{"formula": "PbAs", "sg": "#164", "xc": "HSE06 hybrid DFT", "remark": "doubtful: it includes the strain energy of another functional's geometry", "formation energy per atom [eV atom⁻¹]": 0.16}
{"formula": "In4AgAl3", "sg": "#123", "xc": "DFT (PBEsol)", "atomic volume [Å3/atom]": 20.7}
{"formula": "Zr2N2BrI", "sg": "#25", "xc": "rev-vdW-DF2", "formation energy per atom [eV atom⁻¹]": -1.76}
{"formula": "Hf5Bi4", "sg": "#87", "case": "+1.6% isotropic strain within the (001) plane", "xc": "r2SCAN meta-GGA", "lattice strain perpendicular to the (001) planes [%]": -1.183}
{"formula": "melilite-type Sr2MnGe2OS6", "case": "spins antiparallel between neighbouring (100) planes", "xc": "LDA+U", "net spin moment [μ_B/atom]": 0.00}
{"formula": "MnV2S6", "sg": "#12", "xc": "r2SCAN+D3(BJ)", "remark": "doubtful", "computed band gap [eV]": 0.00}
{"formula": "BaFeSbO6", "sg": "P312", "xc": "SevenNet-0 (machine-learned potential)", "atomic volume [Å3/atom]": 15.6}
{"formula": "Ni3Co", "sg": "#194", "case": "-1.2% isotropic strain within the (0001) plane", "expt.": "unstrained Co0.25Ni0.75 (alloy, fcc, Fm-3m): saturation moment per atom 0.876 μB (298 K)", "xc": "MS-B86bl", "remark": "doubtful: the cells may be in different spin or electronic states, so their differences needn't come from the stated change", "net spin moment [μ_B/atom]": 0.97}
{"formula": "RhCo5", "sg": "#189", "xc": "PET-OMat-S (machine-learned potential)", "second-order elastic constant C44 [GPa]": 80.86, "ν_VRH": 0.250, "aggregate compressional wave velocity V_P [km s⁻¹]": 5.255, "polycrystalline transverse sound velocity [km s⁻¹]": 3.034, "Debye temperature Θ_D from the average sound velocity [K]": 444.4}
{"formula": "CrRh3", "sg": "#221", "case": "-2% isotropic strain within the (001) plane", "xc": "PBEsol+DMFT", "long-time d-shell moment in the paramagnet (maximum over sites) [μB]": 1.437, "largest instantaneous d-shell magnetic moment [μB]": 2.511, "mass enhancement factor": 2.183}
{"formula": "Pd8Li", "sg": "#139", "xc": "DFT (PBEsol)", "remark": "without LO-TO splitting", "highest-frequency Γ mode without LO–TO splitting [1/cm]": 374}
{"formula": "Ga4SnSb2Te", "sg": "#42", "xc": "r2SCAN meta-GGA", "atomic volume [Å3/atom]": 29.4}
{"formula": "HfZrAg8", "sg": "C2/m", "case": "+1.2% uniaxial strain along [100]", "xc": "EV93", "computed band gap [eV]": 0.00}
{"formula": "CaC2N2S2", "sg": "#15", "expt.": "volume 17.37 Å³/atom (diffraction)", "xc": "DFT (PBEsol)", "atomic volume [Å3/atom]": 16.7}
{"formula": "Lu4CSeS", "sg": "#74", "xc": "DFT (PBEsol)", "computed band gap [eV]": 0.00}
{"formula": "Fe3CoN4", "sg": "#215", "case": "+0.5% isotropic strain within the (001) plane", "xc": "LAK", "DOS within ~0.2 eV of E_F [states/eV per atom]": 0.370}